DFT results

Calculations on CaLa2Zn (P4/mmm) (-1.6% biaxial strain in the (100) plane) with r2SCAN (remark: without LO-TO splitting) yield a highest optical phonon frequency at Γ of 140 1/cm. With PET-MAD-S 1.6 (machine-learned potential), we obtain for AsCTiW (P6_3mc) a bulk modulus B of 201 GPa. Calculations on CsCuSe2Zn (Cmme) with LDA (remark: doubtful: it includes the strain energy of another functional's geometry) yield a formation energy per atom of -0.63 eV/atom. Calculations on RuAgO4 (I-4) with r2SCAN (remark: doubtful: it relaxed to a cell whose proportions differ from the given one's by over 8%) yield a lowest Γ-point phonon frequency excluding acoustic modes (imaginary reported as negative) of 66.26 1/cm. Calculations on ordered AlP0.2Sb0.8 (R3m) (at 1.5 GPa) with LAK yield a V/N of 27.9 Å3/atom. With r²SCAN+rVV10, we obtain for TaNbCo2Si2 (P-4m2) (-0.75% biaxial strain in the (001) plane) a strain energy E_s of 2.208 meV per atom and an avg. in-plane stress (+ = tension) of -3.222 GPa. Calculations on Si3GeC6 (Cm) (+1.5% biaxial strain in the (100) plane, other dimensions held) with r2SCAN yield a lowest Γ-point phonon frequency excluding acoustic modes (imaginary reported as negative) of 161.8 1/cm. With TM, we obtain for Ru7Ti (Fmm2) a density of electronic states g(E) within roughly 0.2 eV on either side of the Fermi level of 0.924 states/eV per atom. With PBEsol, we obtain for Be2Cd3STe4 (Imm2) (at 6 GPa) a calculated minimum direct energy gap of 1.169 eV. With GW (G₀W₀@PBE), we obtain for GaIn2P3 (P3m1) ((0001)-plane biaxial strain: -2.25%) a calculated energy gap of 1.23 eV. With r2SCAN, we obtain for ordered Ga2Se1.5S0.5Te (Cm) a calculated energy gap of 2.08 eV. With r2SCAN, we obtain for BiGaMg2O6 (R3) ((10-10)-plane biaxial strain: -3%) a lattice constant c of 13.53 Å, a density ρ of 6.671 g/cc, a mean distance to the closest neighbouring atom of 1.970 Å, a minimum distance from Mg to its nearest neighbors of 1.974 Å, a longest Mg–neighbour distance in the first coordination sphere of 2.162 Å and a lattice strain Δd/d_0 of the (10-10) planes of 2.401 %. With PBEsol, we obtain for ordered SrTe0.4S0.4Se0.2 (C2/m) an ε_∞ (isotropic average) of 5.618 and an isotropically averaged refractive index n(λ → ∞) of 2.370. With PBEsol, we obtain for Cd2S3Te3Zn4 (P3m1) a formation energy per atom of -0.50 eV/atom. Calculations on Hf2N3Na (P-3m1) with PBEsol yield a V/N of 12.4 Å3/atom. With WC, we obtain for ordered Mg0.5Cd0.5Ag (Fm-3m) a density of electronic states g(E) within roughly 0.2 eV on either side of the Fermi level of 0.261 states/eV per atom and a mean carrier speed at the Fermi energy of 13.72 10⁵ m/s. Calculations on Se6Sn2Zr (R-3) ((0001)-plane biaxial strain: -2.4%) with HSE06+D3(BJ) yield a calculated energy gap of 0.85 eV. Calculations on Cu3S2 (R32) with LDA yield a density of electronic states g(E) within roughly 0.4 eV on either side of the Fermi level of 0.691 states/eV per atom. With LDA, we obtain for ordered In1.5Al0.5O3 (R-3) a CBM effective mass of 0.22 mₑ. Calculations on AuIn4Pd (P4/mmm) with r2SCAN yield a formation energy per atom of -0.40 eV/atom. Calculations on BeCd3Mg2Te6 (P3m1) with LDA yield a CBM effective mass of 0.10 mₑ. Experiment gives unstrained CdS (Fm-3m) a = 5.464 Å (powder). Experiment gives unstrained CdS (hexagonal, P63mc) a density of 4.82 g/cm³ (298 K). With r2SCAN, we obtain for B1 CdS (ε_[111] = -1%, uniaxial) a unit cell dimension a of 5.453 Å, a density ρ of 5.919 g/cc, a mean distance to the closest neighbouring atom of 2.726 Å, a minimum distance from S to its nearest neighbors of 2.726 Å, a longest S–neighbour distance in the first coordination sphere of 2.726 Å and a mean transverse normal strain of 0.310 %. With EAM (force field), we obtain for Pd2Pt (Cmcm) (ε_[001] = -3%, uniaxial) (remark: without LO-TO splitting) a highest optical phonon frequency at Γ of 212 1/cm. With r2SCAN, we obtain for GaAl4N5 (I-4) (remark: doubtful) a harmonic average of the effective mass of holes over crystal directions of 0.645 mₑ. With HSE06, we obtain for YInGaAlP4 (Pm) (remark: doubtful: it includes the strain energy of another functional's geometry) a formation energy per atom of -0.63 eV/atom. Calculations on ordered Al0.5In0.5N (P-4m2) (ε_[100] = +3%, uniaxial) with PBEsol yield a V/N of 12.9 Å3/atom. With r2SCAN, we obtain for TaRh2Al (I4/mmm) a density of electronic states g(E) within roughly 0.2 eV on either side of the Fermi level of 0.404 states/eV per atom, a mean carrier speed at the Fermi energy of 3.731 10⁵ m/s, a direction-averaged ω_p of 3.492 eV, an ab-plane unscreened plasma frequency of 2.826 eV, a Drude plasma energy ħω_p along the c axis of 4.540 eV and an orientationally averaged ρλ figure of merit of 22.98 10⁻¹⁶ Ω m². With PET-OMAD-S+D3(BJ) (machine-learned potential), we obtain for ordered Mg0.4Hg0.6Se0.6Te0.4 (R3m) (+3% equibiaxial strain in (0001), other strain components zero) (remark: without LO-TO splitting) a highest optical phonon frequency at Γ of 291 1/cm. With PBEsol, we obtain for GeMgSe4Zn (I-4) a bulk modulus B of 33 GPa. Calculations on GeS2Se4Sn2 (P3m1) (cell parameters taken from NbSn2S2Se4) with r²SCAN+rVV10 yield a mean distance to the closest neighbouring atom of 2.608 Å and a Ge-site bond length averaged over the 6 nearest neighbours of 2.579 Å. Calculations on AuCa2CuP2 (P-6m2) with LDA yield a density of electronic states g(E) within roughly 0.2 eV on either side of the Fermi level of 0.187 states/eV per atom. With PET-OMat-S (machine-learned potential), we obtain for ordered Cs0.5Rb0.5ZnP (P-3m1) an isotropic shear modulus μ (Hill approximation) of 21.10 GPa, a Young's modulus (Voigt–Reuss–Hill average) of 52.29 GPa, a C11 of 93.01 GPa, a C12 of 27.01 GPa, a C13 of 7.97 GPa and a C33 of 49.46 GPa.